According to r²SCAN, MgHfZrIn (space group Pmma) ((1,1) superlattice) has a density of 7.879 g/cm^3, an average nearest-neighbor distance ⟨d_NN⟩ of 3.078 Å, an a of 6.217 Å, a b-axis lattice constant of 4.481 Å, a cell length c of 6.185 Å and a mean separation ⟨d⟩ between zirconium and its 12 closest neighbors of 3.128 Å.
At the SOGGA level, Cs2AuCuTe2 (space group C2/m) (remark: doubtful: it includes the strain energy of another functional's geometry) shows a heat of formation of -0.53 eV atom⁻¹.
At the LDA level, IrCo4Ni (space group C2) shows a D(E) averaged from about 0.4 eV below to about 0.4 eV above E_F of 1.517 states/eV per atom, a spin polarisation of the electronic states near the Fermi level of -15.61 % and a largest on-site spin moment of 1.513 Bohr magnetons.
At the LDA level, U2AsPS2 (space group P4/nmm) ((2,2) superlattice) shows a D(E) averaged from about 0.4 eV below to about 0.4 eV above E_F of 1.701 states/eV per atom, a spin polarisation of the electronic states near the Fermi level of 58.59 % and a largest on-site spin moment of 1.773 Bohr magnetons.
According to rev-vdW-DF2, Al2SeSBr2 (space group Pm) has an isotropic shear modulus μ (Hill approximation) of 13.48 GPa, an aggregate Young's modulus Y (VRH) of 34.48 GPa, a highest zone-center phonon frequency of the computed cell of 478.7 cm⁻¹, a median optical excitation energy of 6.769 eV and a Poisson's ratio from the Hill-averaged bulk and shear moduli of 0.279.
According to HISS, full-Heusler Co2FeAl has a magnetization M of 1.29 μ_B/atom. In experiments on Co2FeAl (Fm-3m), the saturation moment per atom is 1.35 μB (polycrystal, 4.2 K, SQUID magnetometry).
At the PET-OMat-S (machine-learned potential) level, MgZrNi4 (space group F-43m) shows a Poisson's ratio from the Hill-averaged bulk and shear moduli of 0.283, a polycrystalline longitudinal sound velocity of 5.894 km/s, an isotropic aggregate V_S of 3.240 km/s and a Debye temperature from elastic wave velocities of 453.1 K.
According to LDA, In2BrCl (space group Pmmm) ((3,3) superlattice) (remark: doubtful) has a conduction-band effective mass of 0.25 m0.
According to MACE-MPA-0 (machine-learned potential), Co3Ni3Cu2 (space group Pmm2) ((1,1) superlattice) has a bulk elastic modulus of 184 GPa.
At the LDA level, InAlNAs (space group P3m1) shows a D(E) averaged from about 0.4 eV below to about 0.4 eV above E_F of 0.104 states/eV per atom.
According to GGA-PBEsol, W2Co5Ir5 (space group Pmma) ((2,2) superlattice) has a D(E) averaged from about 0.4 eV below to about 0.4 eV above E_F of 1.066 states/eV per atom and a spin polarisation of the electronic states near the Fermi level of -10.76 %.
At the PET-MAD-S 1.6 (machine-learned potential) level, Sc4SnGeS2 (space group P2/c) ((2,2) superlattice) shows an atomic volume of 20.2 Å3/atom.
At the MACE-MPA-0 (machine-learned potential) level, Co6AlGa (space group P4/mmm) (1 + 1 superlattice) shows a bulk elastic modulus of 173 GPa.
At the GGA-PBEsol level, Cr4Mn6AlIn (space group P4/mmm) ((1,1) superlattice) shows a calculated bandgap energy of 0.00 eV.
At the PET-OMat-S (machine-learned potential) level, W2IrPt5 (space group Amm2) shows an atomic volume of 15.5 Å3/atom.
At the GGA-PBEsol level, TmCd3 (space group Pm-3m) shows an a of 4.533 Å, a density of 9.026 g/cm^3, an average nearest-neighbor distance ⟨d_NN⟩ of 3.205 Å and a mean separation ⟨d⟩ between cadmium and its 12 closest neighbors of 3.205 Å.
According to rev-vdW-DF2, HfTiS4 (space group P-6m2) ((1,1) superlattice) has a heat of formation of -1.40 eV atom⁻¹.
According to GGA-PBEsol, Hf4GaSn (space group P4/mcc) ((1,1) superlattice) (remark: doubtful: two programs disagree under PBEsol) has an imaginary refractive index (589 nm) of 2.030.
According to rev-vdW-DF2, NbVSe4 (space group R3m) ((1,1) superlattice) has a heat of formation of -0.78 eV atom⁻¹.
According to HLE17, ScTaIr2Sb2 (space group Pmn21) (remark: doubtful: the result may have an error that comes from the set-up or the analysis) has a directional harmonic mean hole mass ⟨1/m_h*⟩⁻¹ of 0.516 m0.
According to HSE06, CsNaZn2AsP (space group Pm) ((2,2) superlattice) has a mean separation ⟨d⟩ between phosphorus and its 4 closest neighbors of 2.520 Å and a mean separation ⟨d⟩ between arsenic and its 4 closest neighbors of 2.605 Å.
At the LDA level, Ge2AsP (space group Aem2) ((2,2) superlattice) shows an atomic volume of 18.8 Å3/atom.
According to HSE06, MnPtS4 (space group C2/m) has a magnetization M of 0.50 μ_B/atom.
According to TPSS, Sr2Cu2AlGaN2 (space group P4mm) ((1,1) superlattice) (remark: doubtful: it includes the strain energy of another functional's geometry) has a heat of formation of -0.45 eV atom⁻¹.